Crystal	Space group	System	Method	Remark	Result	observed
ordered InSe₀.₂₅S₀.₇₅	Pm	under +1.2% shear between [001] and [010]	DFT-PBEsol	doubtful: the k-points may have missed a band edge, or a crossing of bands	theoretical electronic band gap 0.78 eV	-
Al₂Ru₄NbTi	P4/mmm	biaxially strained by +1% in the (001) plane	vdW-DF	-	density of electronic states g(E) within roughly 0.2 eV on either side of the Fermi level 0.664 states/eV per atom; E(ε) − E(0) 3.438 meV atom⁻¹; ⟨σ∥⟩ (tension positive) 3.457 GPa	-
CrSe₂	-	2D slab, uniaxial strain of +4% in the sheet plane, transverse to the shortest primitive vector, no Poisson relaxation	LDA (VWN)	-	net magnetic moment μ 0.70 Bohr magnetons per atom	-
Ti3Co3GeSi2	P-62m	-	SCAN	doubtful: it includes the strain energy of another functional's geometry	formation enthalpy -0.72 eV per atom	-
YS₂VO₈	Aem2	-	PBE+U	-	volume per atom 13.1 Å^3/atom	-
ordered ReSe₀.₅Te₁.₅	P3m1	-	DFT-PBE	doubtful: it includes the strain energy of another functional's geometry	formation enthalpy 0.25 eV per atom	-
Rb₂SBr₃I₃	R3m	under +1.5% shear between [0001] and [11̄00]	DFT-PBEsol	-	hole eff. mass (directional harmonic avg.) 0.812 m_0; E(ε) − E(0) 0.146 meV atom⁻¹; shearing stress 0.092 GPa	-
B₂NAs	P3m1	pressure: 2 GPa	DFT (LDA)	-	volume per atom 10.2 Å^3/atom	-
chalcopyrite GaCuSe₂	I4̄2d	biaxially strained by +1.2% in the (001) plane	DFT-r2SCAN	-	theoretical electronic band gap 0.51 eV	unstrained GaCuSe2 (chalcopyrite, I-42d): band gap 1.65 eV (298 K)
cubic HfO₂	Fm3̄m	pressure: 16 GPa	PET-OMat-S (machine-learned potential)	-	volume per atom 10.3 Å^3/atom	HfO2 (Fm-3m) at ambient pressure: volume 11.15 Å³/atom (diffraction)
GaAgCaSb₂	P3m1	-	DFT-PBEsol	-	volume per atom 26.1 Å^3/atom	-
Al₂NiNb	I4̄m2	+3% biaxial strain parallel to (001), zero out-of-plane strain	DFT-r2SCAN	-	density of electronic states g(E) within roughly 0.2 eV on either side of the Fermi level 0.846 states/eV per atom; E(ε) − E(0) 26.08 meV atom⁻¹; ⟨σ∥⟩ (tension positive) 9.226 GPa	-
PtKCsCl₃Br₃	R3m	fixed CsRbPtCl₃Br₃ cell	DFT-r2SCAN	-	polycrystalline shear modulus in the Voigt-Reuss-Hill approximation 6.55 GPa; Young's modulus (Voigt–Reuss–Hill average) 16.27 GPa; C11 19.51 GPa; C12 6.30 GPa; C13 5.10 GPa	-
WTaCN	P3m1	-	SevenNet-0 (machine-learned potential)	-	formation enthalpy -0.29 eV per atom	-
Fe₂Pd	P6₃/mmc	-	DFT-PBEsol	-	volume per atom 12.9 Å^3/atom	-
GaIn₃Se₃S	P3m1	-	DFT (LDA)	-	hole eff. mass (directional harmonic avg.) 0.139 m_0; polycrystalline shear modulus in the Voigt-Reuss-Hill approximation 15.98 GPa; Young's modulus (Voigt–Reuss–Hill average) 40.83 GPa; C11 79.26 GPa; C12 25.22 GPa	-
ordered InP₀.₂₅As₀.₇₅	P4̄3m	+1.6% strain applied along the [111] axis	MS2	-	E(ε) − E(0) 2.124 meV atom⁻¹; σ (uniaxial, tension positive) 1.562 GPa	-
ScGaAl2N4	P3m1	-1.5% biaxial strain in the (0001) plane, other dimensions held	DFT-PBEsol	-	theoretical electronic band gap 2.81 eV	-
HfN	P6₃/mmc	biaxially strained by -1% in the (0001) plane	DFT-r2SCAN	-	electronic density of states at the Fermi level N(EF) 0.273 states/eV per atom	-
B5AlN6	P3m1	-	PET-OMAD-S (machine-learned potential)	-	polycrystalline shear modulus in the Voigt-Reuss-Hill approximation 235.2 GPa; Young's modulus (Voigt–Reuss–Hill average) 566.3 GPa; C11 701.8 GPa; C12 150.4 GPa; C13 65.18 GPa; C33 912.1 GPa	-
W₄Ta₂CN₅	P3m1	-	r²SCAN+rVV10	-	density of electronic states g(E) within roughly 0.4 eV on either side of the Fermi level 0.346 states/eV per atom	-
Al₆Sb₅Bi	P4̄m2	-	DFT-r2SCAN	-	formation enthalpy -0.22 eV per atom	-
Ni₈FeMg₃O₁₆	R3m	-	PBE+U	-	unit cell dimension a 5.912 Å; c 28.96 Å	-
Co₂Ti	P6₃/mmc	-	WC	-	net magnetic moment μ 0.21 Bohr magnetons per atom	-